{"compound": "triclinic Sr2V2O7", "method": "r2SCAN+U", "calculated E_g (direct) [eV]": 3.89, "measured": "band gap = 2.97 eV (powder, UV-visible absorption edge)"}
{"compound": "LiNi3AlO5", "space_group": "#8", "method": "HSE", "calculated E_g (direct) [eV]": 5.10, "D_calc [g/cm^3]": 5.57, "signed distance to the hull of all other phases (positive above) [meV per atom]": 38}
{"compound": "InVO4-III", "method": "HSE", "calculated E_g (direct) [eV]": 4.70, "calculated band gap with SOC [eV]": 4.70}
{"compound": "SrZrF6", "space_group": "#67", "method": "HSE", "calculated E_g (direct) [eV]": 8.72, "calculated band gap with SOC [eV]": 8.72}
{"compound": "Ti3SnO8", "space_group": "#3", "method": "HSE", "calculated E_g (direct) [eV]": 4.17}
{"compound": "Ag2MnSnS4", "space_group": "#31", "method": "HSE", "calculated E_g (direct) [eV]": 1.78, "calculated band gap with SOC [eV]": 1.78, "D_calc [g/cm^3]": 4.47, "signed distance to the hull of all other phases (positive above) [meV per atom]": -16, "measured": "density = 4.574 g/cm³ (agmantinite, orthorhombic, natural mineral, from X-ray cell); Ag2MnSnS4 (monoclinic): band gap = 2.0 eV"}
{"compound": "zinc-blende BeS", "space_group": "#216", "method": "HSE", "calculated E_g (direct) [eV]": 6.79}
{"compound": "TiSnO4", "space_group": "#65", "method": "HSE", "calculated E_g (direct) [eV]": 3.40}
{"compound": "forsterite (Mg2SiO4)", "method": "HSE", "calculated E_g (direct) [eV]": 6.75, "measured": "band gap = 7.8 eV (forsterite)"}
{"compound": "Li5NbO5", "space_group": "#12", "method": "HSE", "calculated E_g (direct) [eV]": 4.77}
{"compound": "Sr3Al2As4", "space_group": "#15", "method": "HSE", "calculated E_g (direct) [eV]": 1.78, "calculated band gap with SOC [eV]": 1.74}
{"compound": "Mg2ZnS3", "space_group": "#36", "method": "HSE", "calculated E_g (direct) [eV]": 4.23}
{"compound": "C4N4S3", "space_group": "Pbcn", "method": "HSE", "calculated E_g (direct) [eV]": 3.64}
{"compound": "Ga2AlTe3", "space_group": "#12", "method": "HSE", "calculated E_g (direct) [eV]": 1.97}
{"compound": "Be2GeSiN4", "space_group": "I-4", "method": "HSE", "calculated E_g (direct) [eV]": 4.83, "calculated band gap with SOC [eV]": 4.70}
{"compound": "CaLaFeSnO6", "space_group": "Pc", "method": "HSE", "calculated E_g (direct) [eV]": 3.82}
{"compound": "YInS3", "space_group": "#11", "method": "r2SCANh", "calculated E_g (direct) [eV]": 3.07, "calculated band gap with SOC [eV]": 3.04, "D_calc [g/cm^3]": 3.59, "signed distance to the hull of all other phases (positive above) [meV per atom]": 50}
{"compound": "chalcopyrite-type BeSiP2", "method": "HSE", "calculated E_g (direct) [eV]": 1.85}
{"compound": "Ag2HgGeSe4", "space_group": "#121", "method": "HSE", "calculated E_g (direct) [eV]": 0.51, "calculated band gap with SOC [eV]": 0.42}
{"compound": "RbYO2", "space_group": "#166", "method": "HSE", "calculated E_g (direct) [eV]": 5.34}
{"compound": "Ge(TeO3)2", "space_group": "#14", "method": "HSE", "calculated E_g (direct) [eV]": 5.45}
{"compound": "Sr2Si5N8", "space_group": "Pmn21", "method": "HSE", "calculated E_g (direct) [eV]": 4.50, "measured": "optical gap = 4.4 eV (approximate, reflection spectrum)"}
{"compound": "Ba2MgTe3", "space_group": "#62", "method": "HSE", "calculated E_g (direct) [eV]": 2.29}
{"compound": "Sr3MnTiO7", "space_group": "#107", "method": "HSE", "calculated E_g (direct) [eV]": 2.03}
{"compound": "SrAuO2", "space_group": "#12", "method": "HSE", "calculated E_g (direct) [eV]": 3.14, "D_calc [g/cm^3]": 8.29}
{"compound": "BaSc2Si3O10", "space_group": "#11", "method": "HSE", "calculated E_g (direct) [eV]": 6.88, "calculated band gap with SOC [eV]": 6.84}
{"compound": "Gd2Ni2O5", "space_group": "P4/mmm", "method": "HSE", "calculated E_g (direct) [eV]": 2.66, "D_calc [g/cm^3]": 8.17, "signed distance to the hull of all other phases (positive above) [meV per atom]": 289}
{"compound": "K2MnSn3O8", "space_group": "#160", "method": "HSE", "calculated E_g (direct) [eV]": 2.22, "D_calc [g/cm^3]": 4.49, "signed distance to the hull of all other phases (positive above) [meV per atom]": 12}
{"compound": "CsLiBr2", "space_group": "#129", "method": "HSE", "calculated E_g (direct) [eV]": 5.84, "calculated band gap with SOC [eV]": 5.50}
{"compound": "LiBH4", "space_group": "Ama2", "method": "HSE", "calculated E_g (direct) [eV]": 7.54}
{"compound": "Ba2B2O5", "space_group": "#14", "method": "HSE", "calculated E_g (direct) [eV]": 5.79}
{"compound": "Ga3AlO6", "space_group": "P-1", "method": "HSE", "calculated E_g (direct) [eV]": 4.66, "calculated band gap with SOC [eV]": 4.63, "D_calc [g/cm^3]": 5.416, "signed distance to the hull of all other phases (positive above) [meV per atom]": 2, "measured": "Al0.5Ga1.5O3 (alloy, monoclinic beta, C2/m): band gap = 5.15 eV (film, XPS energy loss onset)"}